We ran DFT-PBE on Ti7NiSi8 (titanium nickel silicide) [Pm] (-2.25% biaxial strain in the (001) plane) and found that its electronic density of states near the Fermi level (within about 0.4 eV) is 0.526 states/eV per atom, its strain energy per atom is 11.33 meV atom⁻¹ and its mean in-plane stress σ_∥ (positive = tensile) is -6.013 GPa.

We ran DFT (LDA) on LiSbS2 [Pmmm] (at 2 GPa) and found that its volume is 20.9 Å^3/atom.

We ran GFN1-xTB (tight binding) on AlB5As6 [Pm] (remark: without LO-TO splitting) and found that its highest optical phonon frequency at Γ is 686 cm-1.

When TaS [P63/mmc] is calculated with DFT-r2SCAN, the D_calc is 11.53 g cm⁻³, the mean NN distance is 2.516 Å, the unit-cell edge length a is 3.249 Å, the lattice parameter c is 6.708 Å and the ⟨d⟩ from the Ta site to its 6 NNs is 2.516 Å. When TaS (phase not stated) is measured, the density is 9.2 g/cm³.

When ScAlO3 [R3c] (+2% uniaxial strain along [1-100], other dimensions held) is calculated with SCAN, the computed electronic band gap is 5.17 eV.

We ran DFT-PBEsol on alpha-germanium(IV) nitride (+2% biaxial strain in the (0001) plane, other dimensions held) and found that its computed electronic band gap is 1.70 eV.

We ran rSCAN on HfMo5N6 [P-6m2] and found that its electronic density of states near the Fermi level (within about 0.4 eV) is 0.607 states/eV per atom.

When YSc2AlN4 [P1] (P1 order with 58% unlike pairs) is calculated with SCAN (remark: doubtful: it includes the strain energy of another functional's geometry), the relative energy vs. the Cm ordering with 54% heteroatomic pairs is 27.97 meV atom⁻¹.

We ran DFT-PBE on the Co-Pd-Ni compound CoPdNi2 [R3m] and found that its c-axis unscreened plasma energy is 5.423 eV, its orientationally averaged ρλ figure of merit is 5.945 10⁻¹⁶ Ω m², its basal-plane ρλ is 5.154 10⁻¹⁶ Ω m² and its c-axis resistivity–mean free path product is 8.576 10⁻¹⁶ Ω m².

We ran PET-OMat-S+D3(BJ) (machine-learned potential) on a 2D form of HfZrS2Se2 (+1% biaxial strain in its plane) and found that its lowest Γ-point phonon frequency excluding acoustic modes (imaginary reported as negative) is 51.06 cm-1.

When MgZn5O6 (magnesium zinc oxide) [P3m1] (+2% biaxial strain in the (0001) plane, other dimensions held) is calculated with DFT-PBE, the effective mass of electrons is 0.20 m_e.

When RbLi4La [P6/mmm] (-3% uniaxial strain along [0001]) is calculated with MACE-MPA-0 (machine-learned potential) (remark: without LO-TO splitting), the highest optical phonon frequency at Γ is 263 cm-1.

When Li2Cd2NP [R3m] is calculated with SevenNet-0 (machine-learned potential), the volume is 16.1 Å^3/atom.

When CuAu-ordered InGaP2 [P-4m2] (+3% biaxial strain in the (001) plane) is calculated with DFT-PBE (remark: without LO-TO splitting), the highest optical phonon frequency at Γ is 308 cm-1. When unstrained InGaP2 (alloy, F-43m) is measured, the highest zone-centre phonon is 372 cm⁻¹ (infrared transmission).

We ran DFT-PBEsol on WHfO4 [Cmmm] and found that its volume is 11.8 Å^3/atom.

We ran Stillinger-Weber (force field) on Cd3Zn3SSe5 [P3m1] and found that its bulk modulus B is 63 GPa.